DFT results

When tetragonal Sc2ZnPb (space group P4/mmm, No. 123) is calculated with DFT (PBEsol), the volume is 21 Å³/atom.
When tetragonal ErNbO4 (space group I-4m2, No. 119) is calculated with HSE06 hybrid DFT, the computed band gap is 0.0 eV.
When rhombohedral ordered Cd0.75Zn0.25S0.25Se0.75 (space group R3m, No. 160) is calculated with Stillinger-Weber (force field), the elastic constant C44 is 31.16 GPa, the Poisson's ratio (Hill average) is 0.264, the longitudinal speed of sound in a polycrystal is 4.372 km/s, the transverse speed of sound in a polycrystal is 2.478 km/s and the elastic Debye temperature is 278.1 K.
We ran DFT (PBEsol) on CrAuZn2 (space group P4/mmm) (remark: not the ground state) and found that its net magnetic moment is 0.8 μB/atom.
When orthorhombic ordered Ta0.5Nb0.5As (space group Pmm2, No. 25) is calculated with r2SCAN meta-GGA, the volume is 17 Å³/atom.
When a sheet of In2Te3 is calculated with PET-OMat-S (machine-learned potential), the lowest optical phonon at the zone centre (negative if imaginary) is -56.74 cm⁻¹.
We ran DFT (PBEsol) on Cs2PdI6 (space group Fm-3m) and found that its lattice constant a is 11.18 Å, its density is 5.391 g/cm³ and its mean distance to the nearest neighbour is 2.968 Å. As measured, it has a = 11.332 Å (single crystal, single-crystal X-ray diffraction).
We ran SevenNet-0 (machine-learned potential) on tetragonal Sr3HfZr2O9 (space group P4/mmm, No. 123) and found that its volume is 15 Å³/atom.
We ran SevenNet-0 (machine-learned potential) on orthorhombic MgFeCr4O8 (space group Imm2, No. 44) (-1.5% strain applied along the [100] axis) (remark: doubtful) and found that its energy relative to the unstrained cell is 0.788 meV/atom and its uniaxial stress, positive in tension is -1.520 GPa.
When orthorhombic ordered Ba1.5Sr0.5TiO4 (space group Amm2, No. 38) is calculated with DFT (PBEsol), the hole mass (harmonic mean over directions) is 1.353 m_e.
When Rb3NbSe4 (space group I-42m) is calculated with PET-OMat-S (machine-learned potential), the volume is 47 Å³/atom.
We ran rev-vdW-DF2 on a nanosheet of ordered GeS0.5Se0.5 and found that its computed smallest direct gap is 1.135 eV.
We ran SevenNet-0 (machine-learned potential) on tetragonal Mn2FeNi9 (space group P4/mmm, No. 123) and found that its volume is 11 Å³/atom.
When gamma′-Fe4N (space group Pm-3m) (spins ferromagnetic) is calculated with DFT (PBE), the net magnetic moment is 2.0 μB/atom. In experiments on Fe4N (Pm-3m), the saturation moment per atom is 1.8 μB.
When hexagonal Ni2Au2CdGe (space group P-6m2, No. 187) is calculated with PET-OMat-S (machine-learned potential) (remark: without LO-TO splitting), the highest zone-center phonon frequency is 226 cm-1.
We ran DFT (PBEsol) on tetragonal VTaO4 (space group I-4m2, No. 119) ((110) biaxial strain, ε = -2%) and found that its net magnetic moment is 0.3 μB/atom.
We ran r2SCAN meta-GGA on Co2Pt3Si10 (space group I4/mmm) (at 3 GPa) and found that its lattice constant a is 3.836 Å, its lattice constant c is 28.96 Å, its density is 7.670 g/cm³, its mean distance to the nearest neighbour is 2.360 Å, its shortest distance from Si to its first shell of neighbours is 2.301 Å and its longest distance from Si to its first shell of neighbours is 2.712 Å.
When orthorhombic Mo3ReS8 (space group Imm2, No. 44) ((010) biaxial strain, ε = -1%) is calculated with GFN1-xTB (tight binding), the density of states within about 0.4 eV of the Fermi level is 0.247 states/eV per atom.
We ran rev-vdW-DF2 on MgGeO2 (space group Amm2) and found that its mean electron effective mass is 0.44 m_e.
When B1 LaSe (pressurized to 1.5 GPa) is calculated with DFT (PBE), the lattice constant a is 6.062 Å, the density is 6.495 g/cm³, the mean distance to the nearest neighbour is 3.031 Å, the shortest distance from La to its first shell of neighbours is 3.031 Å, the longest distance from La to its first shell of neighbours is 3.031 Å and the change in volume is -2.038 %. Experimentally, LaSe (Fm-3m) at ambient pressure has a = 6.06 Å (diffraction).
We ran PET-OMAD-S (machine-learned potential) on triclinic ordered Si1.25Ge1.75N4 (space group P1, No. 1) and found that its volume is 12 Å³/atom.
We ran DFT (PBEsol) on monoclinic CuNi2O3 (space group C2/m, No. 12) and found that its shortest distance from Ni to its first shell of neighbours is 1.977 Å and its longest distance from Ni to its first shell of neighbours is 2.129 Å.
We ran AM05 on tetragonal ordered In0.6Al0.4N (space group I-4m2, No. 119) and found that its volume is 13 Å³/atom.
When Si3GeO8 (space group P2) is calculated with DFT (PBEsol), the hole mass (harmonic mean over directions) is 1.045 m_e.
We ran PBE+U on RbCr3P5O19 (space group Cm) and found that its largest spin moment on one atom is 2.570 μB.
We ran PET-OMat-S (machine-learned potential) on tetragonal MnFePdNi5 (space group P4/mmm, No. 123) and found that its shear modulus (Hill average) is 84.69 GPa, its Young's modulus (Hill average) is 209.9 GPa, its elastic constant C11 is 201.4 GPa, its elastic constant C12 is 99.28 GPa, its elastic constant C13 is 102.9 GPa and its elastic constant C33 is 196.4 GPa.
We ran DFT (PBE) on a nanosheet of WSeTe (biaxially strained in plane by -2%) (remark: without LO-TO splitting) and found that its highest zone-center phonon frequency is 279 cm-1.
We ran LAK on YTiAl2O6 (space group R3) and found that its mean electron effective mass is 4.09 m_e.
We ran HSE06 hybrid DFT on tetragonal Pt2NCl (space group P-4m2, No. 115) ((001) biaxial strain, ε = -0.8%) and found that its computed band gap is 0.0 eV.
We ran DFT-LDA on cubic Fe3NiN (space group Pm-3m, No. 221) (remark: doubtful) and found that its volume is 10 Å³/atom.
When tetragonal TiNbO4 (space group P-4m2, No. 115) is calculated with r2SCAN meta-GGA, the volume is 10 Å³/atom.
When orthorhombic Al2GaAs3 (space group Imm2, No. 44) is calculated with vdW-DF2 (remark: doubtful: it includes the strain energy of another functional's geometry), the formation energy is -0.5 eV/atom.